According to HSE, Ag2MgSnS4 (space group I-42m) has a calculated minimum direct energy gap of 1.70 eV, a calculated band gap with SOC of 1.68 eV, a D_calc of 4.20 g cm⁻³ and a ΔE vs. competing phases of 14 meV/atom.
According to HSE, rhombohedral YOF (space group R-3m) has a calculated minimum direct energy gap of 6.64 eV. Experiment gives it a band gap of 7.2 eV (powder).